Computed values

Within GAM, K2NiPbO4 (space group P2/m, No. 10) (collinear AFM, moments changing sign from one (001) plane to the next) is found to have a net moment of 0.00 μB per atom.
Within revTPSS, ilmenite-type zinc metatitanate (uniaxial strain ε = +1% along [0001]) is found to have a hole mass (harmonic mean over directions) of 1.401 m_e.
Within AM05, TaNbN2 (space group P-3m1, No. 164) is found to have a density of states within about 0.4 eV of the Fermi level of 0.271 states/eV per atom.
MgFePd6 (space group P4/mmm, No. 123) (-1% isotropic strain within the (001) plane) was studied in MVS, where its density of states within about 0.2 eV of the Fermi level equals 0.792 states/eV per atom, its spin polarisation near the Fermi level equals -29.39 % and its largest spin moment on one atom equals 3.473 μB.
Within SG4, cubic zinc telluride (+3.38% shear, axes [110] and [001]) is found to have a theoretical smallest direct gap of 1.175 eV. Experimentally, unstrained ZnTe (F-43m) has a band gap of 2.39 eV (2 K).
LuInSe2 (space group R3m) was studied in PET-OMAD-S (machine-learned potential), where its shear modulus (Hill average) equals 20.69 GPa, its Young's modulus (Hill average) equals 52.93 GPa, its elastic constant C11 equals 58.52 GPa, its elastic constant C12 equals 23.94 GPa, its elastic constant C13 equals 27.79 GPa and its elastic constant C33 equals 92.95 GPa.
CoW3 (space group Fm-3m, No. 225) was studied in PET-OMat-S (machine-learned potential) (remark: without LO-TO splitting), where its top optical phonon equals 191 cm⁻¹.
Within r²SCAN, Sc4BiSe3 (space group Pmmm, No. 47) is found to have a volume of 22.1 Å³ per atom.
Within PBEsol, Fe3InSn2 (space group P6/mmm, No. 191) is found to have a density of states within about 0.4 eV of the Fermi level of 0.603 states/eV per atom and a largest spin moment on one atom of 1.875 μB.
Within PBEsol, Ca2IrO4 (space group I4/mmm, No. 139) is found to have a density of states within about 0.2 eV of the Fermi level of 0.505 states/eV per atom.
Cs2NiTeO6 (space group P-3m1) was studied in r2SCAN-L (remark: doubtful), where its hole mass (harmonic mean over directions) equals 5.413 m_e.
C6H5IN2 (space group P-1) was studied in rVV10 (remark: doubtful), where its hole mass (harmonic mean over directions) equals 2.891 m_e.
magnesium hexafluorostannate (MgSnF6) (space group P312, No. 149) was studied in r2SCAN+D3(BJ), where its volume equals 12.3 Å³ per atom.
CrSn2O6 (space group P42/mnm, No. 136) (-2.4% [110] uniaxial strain, lateral dimensions fixed) was studied in HSE06, where its largest spin moment on one atom equals 2.049 μB.
InAl3As2P2 (space group P3m1, No. 156) (-1.5% [11-20] uniaxial strain, lateral dimensions fixed) was studied in HSE06, where its mean electron mass equals 0.35 electron masses.
Within MACE-MPA-0 (machine-learned potential), MgZn4Se2Te3 (space group R3m, No. 160) is found to have an energy of formation of -0.63 eV per atom.
YPd5Se (space group P4/mmm) was studied in PBEsol (remark: without LO-TO splitting), where its top optical phonon equals 206 cm⁻¹.
La3Y2AlO9 (space group P3m1) (on the lattice of La3Y2ScO9) was studied in HSE06, where its mean distance to the nearest neighbour equals 2.258 Å and its mean distance from the Al site to its 4 nearest neighbours equals 2.086 Å.
Within SOGGA, FeZnPb2O6 (space group R3) (+1.5% uniaxial strain along [0001]) is found to have a theoretical band gap of 0.00 eV.
Mo4Co3Cu3 (space group P3m1) was studied in MACE-MPA-0 (machine-learned potential), where its lowest optical phonon at the zone centre (negative if imaginary) equals -42.38 cm⁻¹.
Within WC, D019 V3Sn (-1.5% isotropic strain within the (0001) plane) is found to have a density of states within about 0.2 eV of the Fermi level of 1.417 states/eV per atom.
Within PBEsol, Rb2CaF2I2 (space group I4/mmm, No. 139) is found to have a theoretical band gap of 4.01 eV.
C10H14O4Pt (space group P-1, No. 2) (P = 1.5 GPa) was studied in rVV10 (remark: without LO-TO splitting), where its top optical phonon equals 3129 cm⁻¹.
Cs3O4F (space group I4/mmm) (at 2 GPa) was studied in PBEsol, where its volume equals 21.7 Å³ per atom.
Within rev-vdW-DF2, FePdSe4 (space group C2/m, No. 12) (spiral order, spins rotating in 120° steps) is found to have a largest spin moment on one atom of 1.180 μB.
Mo2InGaO8 (space group Imm2, No. 44) (+3% shear, axes [001] and [010]) was studied in HSE06, where its largest spin moment on one atom equals 1.061 μB.
Within LDA, ThSi2-type yttrium disilicide is found to have a density of states within about 0.2 eV of the Fermi level of 0.437 states/eV per atom.
Within HSE12s, PbSn4O9 (space group C2, No. 5) (remark: doubtful: the cell is unstable against strain in DFT) is found to have a bulk modulus of 92 GPa.
TiSi3C4 (space group Amm2, No. 38) was studied in PBEsol (remark: doubtful), where its hole mass (harmonic mean over directions) equals 1.317 m_e.
Hf3PdO (space group Cmcm, No. 63) was studied in PBEsol, where its density of states within about 0.2 eV of the Fermi level equals 0.531 states/eV per atom.
Within PET-MAD-S 1.6 (machine-learned potential), CdSnSTe (space group P4/mmm, No. 123) is found to have a lowest optical phonon at the zone centre (negative if imaginary) of -132.5 cm⁻¹.
Sc4TaCd5 (space group P4/mmm, No. 123) was studied in PBEsol, where its energy of formation equals -0.14 eV per atom.